Ru2PtNi [P-6m2] by SCAN -> volume 13.0 Å³ per atom
CsCl-type MgAu, -0.8% [001] uniaxial strain by DFT (PBEsol) -> volume 17.3 Å³ per atom [experimental value: unstrained MgAu (Pm-3m): volume = 17.31 Å³/atom (diffraction)]
Al3N2As [I-4m2] by PET-MAD-S 1.6 (machine-learned potential) -> volume 13.7 Å³ per atom
Al2PAs [P3m1], under biaxial strain of +2.4% in the (0001) plane by DFT (PBE) -> volume 23.0 Å³ per atom
cubic perovskite CsHgF3, at 10 gigapascals by PET-OMAD-S (machine-learned potential) -> volume 16.8 Å³ per atom [experimental value: CsHgF3 (Pm-3m) at ambient pressure: volume = 19.09 Å³/atom (diffraction)]
alpha-Sn [Fd-3m] by PET-MAD-S 1.6 (machine-learned potential) -> volume 35.6 Å³ per atom [experimental value: volume = 34.19 Å³/atom (diffraction)]
antifluorite Rb2S [Fm-3m] by DFT-LDA -> volume 35.5 Å³ per atom [experimental value: volume = 37.31 Å³/atom (diffraction)]
SnSi3 [P3m1] by DFT-LDA -> volume 22.6 Å³ per atom
hcp Zn [P63/mmc] by r2SCAN meta-GGA -> volume 14.6 Å³ per atom [experimental value: volume = 15.21 Å³/atom (diffraction)]
L12 TiPd3 by PET-OMat-S (machine-learned potential) -> volume 15.1 Å³ per atom [experimental value: volume = 13.94 Å³/atom (diffraction)]
BaZn [Pm-3m] by r2SCAN meta-GGA -> volume 34.0 Å³ per atom
rutile SnO2 [P42/mnm] by DFT (PBE) -> volume 12.6 Å³ per atom [experimental value: volume = 11.92 Å³/atom (diffraction)]
TiMoVC2 [R3m] by DFT (PBE) -> volume 11.2 Å³ per atom
PbCl2 [Fm-3m] by PET-OMAD-S (machine-learned potential) -> volume 27.7 Å³ per atom [experimental value: PbCl2 (Pnma): volume = 25.91 Å³/atom (diffraction)]
NiAs-type SnCu, at 2 gigapascals by vdW-DF-cx -> volume 18.5 Å³ per atom [experimental value: SnCu (P63/mmc) at ambient pressure: volume = 19.33 Å³/atom (diffraction)]
half-Heusler LiZnP, at 4 gigapascals by PET-OMat-S (machine-learned potential) -> volume 15.0 Å³ per atom [experimental value: LiZnP (F-43m) at ambient pressure: volume = 16.08 Å³/atom (diffraction)]
fluorite-type SrCl2 [Fm-3m] by DFT-LDA -> volume 26.2 Å³ per atom [experimental value: volume = 28.30 Å³/atom (diffraction)]
rock salt CaS [Fm-3m], under biaxial strain of -1.5% in the (001) plane by DFT (PBEsol) -> volume 21.8 Å³ per atom [experimental value: unstrained CaS (Fm-3m): volume = 23.03 Å³/atom (diffraction)]
NiCu2Al [F-43m] by DFT-LDA -> volume 11.2 Å³ per atom
CaB6 [Pm-3m] by MACE-MPA-0 (machine-learned potential) -> volume 10.1 Å³ per atom [experimental value: volume = 10.21 Å³/atom (diffraction)]
cubic KTaO3, at 20 gigapascals by DFT (PBEsol) -> volume 11.7 Å³ per atom [experimental value: KTaO3 (Pm-3m) at ambient pressure: volume = 12.69 Å³/atom (298 K, diffraction)]
RbLaO2 [R-3m] by PET-OMAD-S (machine-learned potential) -> volume 19.2 Å³ per atom [experimental value: volume = 19.82 Å³/atom (diffraction)]
NaZnSb [P4/nmm] by PET-MAD-S 1.6 (machine-learned potential) -> volume 24.1 Å³ per atom [experimental value: volume = 24.61 Å³/atom (diffraction)]
TiS2 [Pbcn] by r2SCAN meta-GGA -> volume 19.2 Å³ per atom [experimental value: TiS2 (C2/m): volume = 39.12 Å³/atom (diffraction)]